Simulation summary

L12 Ni3Pt by PET-OMat-S (machine-learned potential) -> arithmetic mean of the Voigt and Reuss shear moduli 89.01 GPa, VRH Young's modulus 233.5 GPa, single-crystal elastic constant C11 284.3 GPa, single-crystal elastic constant C12 168.1 GPa, single-crystal elastic constant C44 118.5 GPa
Zr4CrC2N3 (I4/mmm) by SevenNet-0 (machine-learned potential) -> arithmetic mean of the Voigt and Reuss shear moduli 110.0 GPa, VRH Young's modulus 282.4 GPa, single-crystal elastic constant C11 347.6 GPa, single-crystal elastic constant C12 173.2 GPa, single-crystal elastic constant C13 121.3 GPa, single-crystal elastic constant C33 430.7 GPa
ordered Ta0.5Nb0.5C (P4/mmm) by PET-MAD-S 1.6 (machine-learned potential) -> arithmetic mean of the Voigt and Reuss shear moduli 134.1 GPa, VRH Young's modulus 337.9 GPa, single-crystal elastic constant C11 401.8 GPa, single-crystal elastic constant C12 231.9 GPa, single-crystal elastic constant C13 67.75 GPa, single-crystal elastic constant C33 574.9 GPa
PtSeS (P-3m1) by PBE+D3(BJ) -> arithmetic mean of the Voigt and Reuss shear moduli 46.67 GPa, VRH Young's modulus 113.2 GPa, single-crystal elastic constant C11 208.4 GPa, single-crystal elastic constant C12 63.59 GPa, single-crystal elastic constant C13 37.91 GPa, single-crystal elastic constant C33 49.83 GPa
TaTiN2 (P-6) by PET-OMAD-S (machine-learned potential) -> arithmetic mean of the Voigt and Reuss shear moduli 151.5 GPa, VRH Young's modulus 383.1 GPa, single-crystal elastic constant C11 439.7 GPa, single-crystal elastic constant C12 203.9 GPa, single-crystal elastic constant C13 139.7 GPa, single-crystal elastic constant C33 594.1 GPa
TiNbAl6 (C2/m) by PET-OMat-S (machine-learned potential) -> arithmetic mean of the Voigt and Reuss shear moduli 85.60 GPa, VRH Young's modulus 205.6 GPa, isotropic Poisson ratio (VRH) 0.201, polycrystalline longitudinal sound velocity 7.621 km s⁻¹, polycrystalline shear wave velocity 4.661 km s⁻¹, elastic Debye temperature θ_D 608.8 K
Ca2TiSiO6 (P4/mmm) by GGA-PBEsol -> arithmetic mean of the Voigt and Reuss shear moduli 132.0 GPa, VRH Young's modulus 325.3 GPa, single-crystal elastic constant C11 365.2 GPa, single-crystal elastic constant C12 117.5 GPa, single-crystal elastic constant C13 117.8 GPa; vs experimental value: Ca2TiSiO6 (Fm-3m): shear modulus = 109 GPa (ultrasonic interferometry)
ordered KCaAs0.5Sb0.5 (P4mm) by GGA-PBE -> arithmetic mean of the Voigt and Reuss shear moduli 10.14 GPa, VRH Young's modulus 26.02 GPa, single-crystal elastic constant C11 41.07 GPa, single-crystal elastic constant C12 3.81 GPa, single-crystal elastic constant C13 14.36 GPa
ZnSiN2 (R-3m) by PET-OMat-S (machine-learned potential) -> arithmetic mean of the Voigt and Reuss shear moduli 78.00 GPa, VRH Young's modulus 209.3 GPa, single-crystal elastic constant C11 484.2 GPa, single-crystal elastic constant C12 139.9 GPa, single-crystal elastic constant C13 97.88 GPa, single-crystal elastic constant C33 371.0 GPa
CsCl-type caesium fluoride by r²SCAN -> arithmetic mean of the Voigt and Reuss shear moduli 12.32 GPa, VRH Young's modulus 32.79 GPa, ΔE relative to the B1 phase 71.49 meV per atom, isotropic Poisson ratio (VRH) 0.331; vs experimental value: CsF (Fm-3m): Poisson's ratio = 0.318 (Voigt-Reuss-Hill average of Haussühl's measured elastic constants); CsF (NaCl structure, Fm-3m): shear modulus = 9.61 GPa (polycrystal, 298 K, Voigt-Reuss-Hill average of single-crystal constants, from single-crystal elastic constants), Young's modulus = 25.41 GPa (polycrystal, 298 K, Voigt-Reuss-Hill average of single-crystal constants, from single-crystal elastic constants)
CuZnO2 (Cm) by MACE-MPA-0 (machine-learned potential) -> arithmetic mean of the Voigt and Reuss shear moduli 22.69 GPa, VRH Young's modulus 64.04 GPa
zinc(II) iodide (P42/nmc) by r2SCAN+D3(BJ) -> arithmetic mean of the Voigt and Reuss shear moduli 8.63 GPa, VRH Young's modulus 21.86 GPa, single-crystal elastic constant C11 49.35 GPa, single-crystal elastic constant C12 1.32 GPa, single-crystal elastic constant C13 8.67 GPa
AlIn5SbAs5 (Pm) by MACE-MPA-0 (machine-learned potential) -> arithmetic mean of the Voigt and Reuss shear moduli 20.91 GPa, VRH Young's modulus 55.23 GPa, isotropic Poisson ratio (VRH) 0.321, empirical-model Hv 3.158 GPa, polycrystalline longitudinal sound velocity 3.931 km s⁻¹, polycrystalline shear wave velocity 2.020 km s⁻¹
Pt3Au (Pm-3m), in the Fe3Au lattice by PET-OMat-S (machine-learned potential) -> arithmetic mean of the Voigt and Reuss shear moduli 109.7 GPa, VRH Young's modulus 308.5 GPa, single-crystal elastic constant C11 614.5 GPa, single-crystal elastic constant C12 514.8 GPa, single-crystal elastic constant C44 184.6 GPa, isotropic Poisson ratio (VRH) 0.406
Ca2Mg4PBi3 (Cm) by PET-MAD-S 1.6+D3(BJ) (machine-learned potential) -> arithmetic mean of the Voigt and Reuss shear moduli 26.46 GPa, VRH Young's modulus 64.99 GPa
Ge5Si (P2/m) by SevenNet-l3i5 (machine-learned potential) -> arithmetic mean of the Voigt and Reuss shear moduli 31.77 GPa, VRH Young's modulus 82.65 GPa, isotropic Poisson ratio (VRH) 0.301, empirical-model Hv 4.797 GPa, polycrystalline longitudinal sound velocity 4.878 km s⁻¹, polycrystalline shear wave velocity 2.603 km s⁻¹
Ba3ZrSn2O9 (P-3m1) by GGA-PBE -> arithmetic mean of the Voigt and Reuss shear moduli 88.30 GPa, VRH Young's modulus 219.0 GPa, single-crystal elastic constant C11 257.6 GPa, single-crystal elastic constant C12 81.32 GPa, single-crystal elastic constant C13 82.15 GPa
MnZn2Te3 (Imm2) by MACE-MPA-0 (machine-learned potential) (remark: not the ground state) -> arithmetic mean of the Voigt and Reuss shear moduli 17.18 GPa, VRH Young's modulus 45.17 GPa
In6GaAs7 (R3m) by SevenNet-0 (machine-learned potential) -> arithmetic mean of the Voigt and Reuss shear moduli 17.71 GPa, VRH Young's modulus 46.65 GPa, single-crystal elastic constant C11 69.46 GPa, single-crystal elastic constant C12 31.54 GPa, single-crystal elastic constant C13 28.48 GPa, single-crystal elastic constant C33 66.82 GPa
wurtzite aluminium arsenide (P63mc) by MACE-MPA-0 (machine-learned potential) -> arithmetic mean of the Voigt and Reuss shear moduli 34.47 GPa, VRH Young's modulus 91.18 GPa, energy relative to the Pa-3 phase -146.9 meV per atom, isotropic Poisson ratio (VRH) 0.323, empirical-model Hv 5.206 GPa, polycrystalline longitudinal sound velocity 6.046 km s⁻¹; vs experimental value: AlAs (F-43m): shear modulus = 42.4 GPa, Young's modulus = 116 GPa, longitudinal speed of sound = 5.7 km/s (approximate, derived from GaAs/AlAs superlattice line frequencies with elastic model, along growth axis, Raman folded acoustic phonons); AlAs (zincblende, F-43m): Poisson's ratio = 0.3, hardness = 505 kgf/mm²
wurtzite MgS (P63mc) by GGA-PBE -> arithmetic mean of the Voigt and Reuss shear moduli 19.45 GPa, VRH Young's modulus 52.20 GPa, single-crystal elastic constant C11 83.86 GPa, single-crystal elastic constant C12 45.80 GPa, single-crystal elastic constant C13 39.36 GPa
CoPtFe2 (Pmmm) by SevenNet-0 (machine-learned potential) -> arithmetic mean of the Voigt and Reuss shear moduli 51.44 GPa, VRH Young's modulus 138.2 GPa, isotropic Poisson ratio (VRH) 0.344, polycrystalline longitudinal sound velocity 4.182 km s⁻¹, polycrystalline shear wave velocity 2.041 km s⁻¹, elastic Debye temperature θ_D 295.8 K
Cd5HgS3Se3 (P3m1) by Stillinger-Weber (force field) -> arithmetic mean of the Voigt and Reuss shear moduli 33.10 GPa, VRH Young's modulus 83.26 GPa, single-crystal elastic constant C11 104.2 GPa, single-crystal elastic constant C12 34.88 GPa, single-crystal elastic constant C13 32.16 GPa, single-crystal elastic constant C33 108.7 GPa
diamond cubic Si (Fd-3m) by GFN1-xTB (tight binding) -> arithmetic mean of the Voigt and Reuss shear moduli 47.07 GPa, VRH Young's modulus 119.0 GPa, single-crystal elastic constant C11 129.4 GPa, single-crystal elastic constant C12 61.31 GPa, single-crystal elastic constant C44 58.49 GPa, isotropic Poisson ratio (VRH) 0.264; vs experimental value: shear modulus = 65 GPa, Young's modulus = 165 GPa (bulk), C11 = 165.7 GPa (single crystal, 293 K, ultrasonic), C12 = 64.98 GPa, C44 = 79 GPa (diamond, single crystal, 298 K, p-type, 160 ohm cm, Debye-Sears effect), Poisson's ratio = 0.279